First-principles data

When NdB6 (Pm-3m) is measured, the C44 is 59 GPa (single crystal, 200 K, ultrasonic).
Task: estimate the r2SCAN+rVV10 result for NdB6 [Pm-3m].
Answer: stiffness matrix element C33 490 GPa, stiffness matrix element C44 75.2 GPa and stiffness matrix element C66 75.2 GPa

Q: What does AM05 give for monoclinic MnSiO3 [P21/c, No. 14]?
A: The stiffness matrix element C33 is 228 GPa, the stiffness matrix element C44 is 46.6 GPa and the stiffness matrix element C66 is 23.8 GPa.

Task: estimate the rev-vdW-DF2 result for PtAs2 [Pa-3].
Answer: stiffness matrix element C33 300 GPa, stiffness matrix element C44 69.4 GPa and stiffness matrix element C66 69.4 GPa

Measurements on GeO2 (P42/mnm) find a C33 of 599.4 GPa (single crystal, ultrasonics), a C44 of 161.5 GPa (single crystal, ultrasonics) and a C66 of 258.4 GPa (rutile structure, 298 K).
Task: estimate the rev-vdW-DF2 result for rutile GeO2.
Answer: stiffness matrix element C33 514 GPa, stiffness matrix element C44 138 GPa and stiffness matrix element C66 238 GPa

Experimentally, FeF2 (P42/mnm) has a C33 of 184 GPa (1.5 K).
Task: estimate the HSE06+D3 result for rutile FeF2 (remark: D3 may have made this false).
Answer: stiffness matrix element C33 177 GPa, stiffness matrix element C44 35.3 GPa and stiffness matrix element C66 84.1 GPa

Task: estimate the vdW-DF2 result for 1T-VSe2 [P-3m1, No. 164].
Answer: stiffness matrix element C33 31.4 GPa, stiffness matrix element C44 7.5 GPa and stiffness matrix element C66 23.2 GPa

Measurements on LaB6 (Pm-3m) find a C44 of 84 GPa (single crystal, 200 K, ultrasonic).
Task: estimate the revPBE+D3 result for LaB6 [Pm-3m].
Answer: stiffness matrix element C33 496 GPa, stiffness matrix element C44 95.8 GPa and stiffness matrix element C66 95.8 GPa

Q: What does HSE06+D3 give for L12 Zr3Al?
A: The stiffness matrix element C33 is 178 GPa, the stiffness matrix element C44 is 93.5 GPa and the stiffness matrix element C66 is 93.5 GPa.